We ran RPA@r²SCAN on NaLiWO4 [I-4] (remark: doubtful: it includes the strain energy of another functional's geometry) and found that its ΔHf is -2.24 eV per atom.
When HgMg2Te3 [Imm2, No. 44] is calculated with GGA-PBEsol, the min. optical phonon freq. at Γ (imag. as negative) is 30.01 cm-1.
We ran HSEsol on MnP-type NiSi (+5.4% shear, axes [001] and [100]) and found that its density of states within about 0.2 eV of the Fermi energy is 0.186 states/eV per atom.
We ran rVV10 on C6N6O3 [P21/c, No. 14] and found that its V/N is 12.9 A^3/atom. Experimentally, it has a volume of 13.90 Å³/atom (293 K, diffraction).
When K2TaAlO6 [P4/mmm, No. 123] (P4/mmm ordering, 33% unlike pairs) is calculated with MACE-MPA-0 (machine-learned potential), the ΔE vs. Fm-3m order is 23.02 meV atom⁻¹.
We ran r²SCAN on Gd3Fe5O12 [Ia-3d, No. 230] and found that its V/N is 12.2 A^3/atom. In the lab, it shows a volume of 12.12 Å³/atom (diffraction).
We ran CHGNet 0.3.0 (machine-learned potential) on WMo3VC5 [Amm2, No. 38] and found that its V/N is 10.2 A^3/atom.
We ran PBEsol+DMFT on Sc2CrNi9 [P4/mmm, No. 123] and found that its highest long-lived on-site d-electron moment in the paramagnetic (PM) phase is 1.671 Bohr magnetons, its largest instantaneous d-shell moment m_inst is 2.608 Bohr magnetons and its effective mass enhancement is 2.305.
We ran PBEsol+SOC on Co4Rh [I4/m, No. 87] (under an applied pressure of 8 GPa) and found that its net magnetization is 1.42 μB per atom.
We ran GGA-PBE on V3Co2Al [Fd-3m] and found that its largest on-site spin moment is 0.280 Bohr magnetons.
When AlB2-type ZrB2 (+2% axial strain in the [0001] direction) is calculated with MS-PBEl, the density of states within about 0.2 eV of the Fermi energy is 0.102 states/eV per atom, the strain energy per atom is 4.588 meV atom⁻¹ and the σ (uniaxial, tension positive) is 7.316 GPa.
We ran PET-MAD-S 1.6 (machine-learned potential) on ScRu2Sb2 [I4/mmm, No. 139] and found that its compression modulus is 130 GPa.
We ran AM05 on Sc5Pt4Ga [P4/mmm] (remark: doubtful: it includes the strain energy of another functional's geometry) and found that its ΔHf is -1.05 eV per atom.
When Hf4MnFe3 [P4/mmm, No. 123] is calculated with r²SCAN, the ΔHf is -0.09 eV per atom.
When K2Ga2As3 [P21/c, No. 14] (+2.25% axial strain in the [100] direction) is calculated with AM05, the conduction-band effective mass is 0.16 m_e.
We ran r²SCAN on Ba2Li2STeF2 [P4mm, No. 99] (remark: doubtful) and found that its orientationally averaged effective hole mass (harmonic average) is 0.796 m_e.
When Lu3Sc3P2As3Sb [Cm, No. 8] is calculated with r²SCAN, the density of states within about 0.4 eV of the Fermi energy is 0.119 states/eV per atom.
We ran r²SCAN on La2Cu6Al [P-3m1, No. 164] and found that its ΔHf is -0.16 eV per atom.
When PtTaNbTe6 [Cm, No. 8] (+1.5% isotropic strain within the (001) plane) is calculated with HSE12s, the calculated VBM–CBM gap is 0.00 eV.
We ran MACE-MPA-0 (machine-learned potential) on MgPb3SnS5 [R3m, No. 160] and found that its GH is 23.06 GPa, its VRH-averaged elastic modulus E is 60.42 GPa, its C11 is 76.22 GPa, its C12 is 36.37 GPa, its C13 is 42.68 GPa and its C33 is 82.29 GPa.
When RuSi [P4/nmm, No. 129] is calculated with DFT-LDA, the density of states within about 0.2 eV of the Fermi energy is 0.480 states/eV per atom and the Fermi velocity averaged over the Fermi surface is 3.946 10⁵ m/s.
When Mn4Be3S6Se [R3m] is calculated with PET-OMat-S (machine-learned potential), the V/N is 19.1 A^3/atom.
When M'-LuTaO4 [P2/c, No. 13] (-1.5% isotropic strain within the (010) plane) is calculated with SCAN, the conduction-band effective mass is 1.88 m_e.
When L12 TiCo3 (+1.5% isotropic strain within the (110) plane) is calculated with r²SCAN (remark: doubtful), the density of states within about 0.2 eV of the Fermi energy is 0.834 states/eV per atom, the Fermi velocity averaged over the Fermi surface is 2.748 10⁵ m/s, the spin polarization near the Fermi level is -92.42 %, the largest on-site spin moment is 1.328 Bohr magnetons, the strain energy per atom is 5.414 meV atom⁻¹ and the average in-plane stress (tensile positive) is 5.301 GPa.
When V3Mn4Si [R-3m, No. 166] (+2% axial strain in the [1-100] direction) is calculated with PET-OMat-S (machine-learned potential), the strain energy per atom is 3.997 meV atom⁻¹ and the σ (uniaxial, tension positive) is 5.450 GPa.
When BaCu2TiS4 [I222] (at 4.5 GPa) is calculated with HSE, the calculated VBM–CBM gap is 1.33 eV.
When ZnAlSbSe [R3m, No. 160] is calculated with PET-OMat-S (machine-learned potential), the min. optical phonon freq. at Γ (imag. as negative) is 50.57 cm-1.
We ran rVV10 on GeBi2Te4 [R-3m, No. 166] (-3.6% axial strain in the [11-20] direction) (remark: doubtful) and found that its conduction-band effective mass is 0.12 m_e.
We ran PET-OMat-S+D3(BJ) (machine-learned potential) on InGaAlS3 [Cm, No. 8] and found that its min. optical phonon freq. at Γ (imag. as negative) is 53.28 cm-1.
We ran r²SCAN+D3(BJ)-ATM on C4H12F4O2Se2Sn2 [P-1] (remark: doubtful) and found that its conduction-band effective mass is 1.61 m_e.
We ran HSE on Cu2GaAlSe4 [Aem2] (on the lattice of Cu2InAlSe4) and found that its calculated VBM–CBM gap is 0.64 eV. Experiment gives unstrained CuAl0.5Ga0.5Se2 (alloy) a band gap of 2.21 eV (single crystal, 10 K, from A exciton series, wavelength-modulated reflectivity).
When La2YBiTe2 [Imm2, No. 44] is calculated with GGA-PBEsol, the density of states within about 0.2 eV of the Fermi energy is 0.551 states/eV per atom, the GH is 28.33 GPa, the VRH-averaged elastic modulus E is 73.56 GPa, the Voigt-Reuss-Hill Poisson ratio ν_VRH is 0.298, the vL (polycrystal) is 3.700 km/s and the speed of sound (shear waves, polycrystal) is 1.985 km/s.